Computed values

SrCa3P2I2 (R-3m, #166), substitutional Rb on the Sr site (Rb_Sr) | r2SCAN, against HSE06's band edges | defect's acceptor level, above the valence-band top: 0.79 eV | peak energy of the acceptor's emission: 1.23 eV | defect's classical barrier to capture: 1.03 eV
Lu7GeNb7WO32 (P2, #3) | r²SCAN | formation energy: -3.22 eV/atom
Sr2Al7Ge (P4/mmm, #123) | r²SCAN | surface energy of the lowest termination of the easiest face: 0.42 J/m²
Sc2ZrGe5Te (Pmmn, #59) | r²SCAN | magnetic moment: 0.00 μB/atom
Ni2IrPt2Cu9Ga2 (P2/m, #10) | HSE06 | calculated band gap: 0.00 eV
Zr3O (C2/m) | r²SCAN | calculated band gap: 0.00 eV
Ge3Se2S (P3m1, #156) | r2SCAN+rVV10 | calculated least direct gap: 0.53 eV | calculated band gap with spin-orbit coupling: 0.43 eV
V2W3Sn (I4/mmm, #139) | r²SCAN | volume: 16.4 Å³/atom
Co3Ir (P63/mmc, #194) | r²SCAN | volume: 11.8 Å³/atom
Ba2BiScO6 (Fm-3m, #225) | r²SCAN | calculated least direct gap: 2.43 eV
LaBiMnO6 (10-12) surface (P-31c, #163) | r²SCAN | surface energy: 0.95 J/m2
GdBiTaV5O18 (P1) | r²SCAN | shear modulus: 15 GPa | Young's modulus: 39 GPa
Ag2O (211) surface (Fd-3m, #227) | r²SCAN (remark: may be polar) | surface energy: 0.28 J/m2
BeZnSi2As4 (I-4, #82) | HSE06 | calculated least direct gap: 1.77 eV | calculated band gap with spin-orbit coupling: 1.66 eV | density: 4.42 g/cm³ | energy above competing phases: 13 meV/atom
HfWN2 (10-14) surface (P63/mmc, #194) | r²SCAN | surface energy: 1.16 J/m2
MoNi14Si (P4/mmm) | r²SCAN | formation energy: -0.07 eV/atom
Zr6SiSb2 (P-6, #174), O interstitial (O_i) | r²SCAN | binding energy of one added O atom: 4.33 eV | volume that one added O atom takes up: 7.1 Å³ | change of the cell's net moment with one O atom added: 0.00 μB
Ba16TiOsW6O40 (110) surface (P1, #1) | r²SCAN | surface energy: 0.60 J/m2
ordered Ga0.25Al0.75N (P3m1, #156) | HSE06 | calculated least direct gap: 4.70 eV | calculated band gap with spin-orbit coupling: 4.69 eV [measured: Ga0.25Al0.75N (alloy, wurtzite, P63mc): band gap 5.25 eV (film, 300 K, deep-UV photoluminescence)]
Hf3HgB4Bi (P3m1, #156) | r²SCAN | shear modulus: 66 GPa | Young's modulus: 167 GPa
BaMn4FeGaAs2 (P4/mmm, #123) | r²SCAN | magnetic moment: 0.00 μB/atom
Mn8Pt7B (I4/mmm) | r²SCAN | magnetic moment: 0.00 μB/atom
CsLiAl4Sb2Te4 (I-4m2, #119) | r2SCAN+rVV10 | density: 4.37 g/cm³ | energy above competing phases: 30 meV/atom | cohesive energy: 3.40 eV/atom
GaAl2Te3 (20-1) surface (C2/m, #12) | r2SCAN+rVV10 | ionization potential: 5.20 eV
Li2HgSiO4 (Pnma, #62) | DD-RSH-CAM with spin-orbit coupling | calculated excess of the least direct gap over the band gap by DD-RSH-CAM: 0.59 eV
CdSb2O6 (P2) | the study of doping limits (r2SCAN+rVV10, against HSE06's band edges) | n-type doping limit below the conduction-band bottom: -0.69 eV | p-type doping limit above the valence-band top: 2.02 eV
CaNi (R-3m) | r²SCAN (remark: the magnetic order is undecided) | magnetic moment: 0.06 μB/atom
VRh4Cd4Zn (Cmmm, #65) | r²SCAN | formation energy: -0.30 eV/atom
Ta3Ru8Al5 (I4/mmm, #139) | r²SCAN | mean energy of a set of vacancies: 3.10 eV
Nb6AgBi (P4/nmm, #129) | r²SCAN | formation energy: 0.03 eV/atom
Ag2TeO3 (P21/c, #14) | r²SCAN | bulk modulus: 38 GPa
FrAc2SbTe2 (P-3m1, #164) | r2SCAN+D4 | volume: 44.0 Å³/atom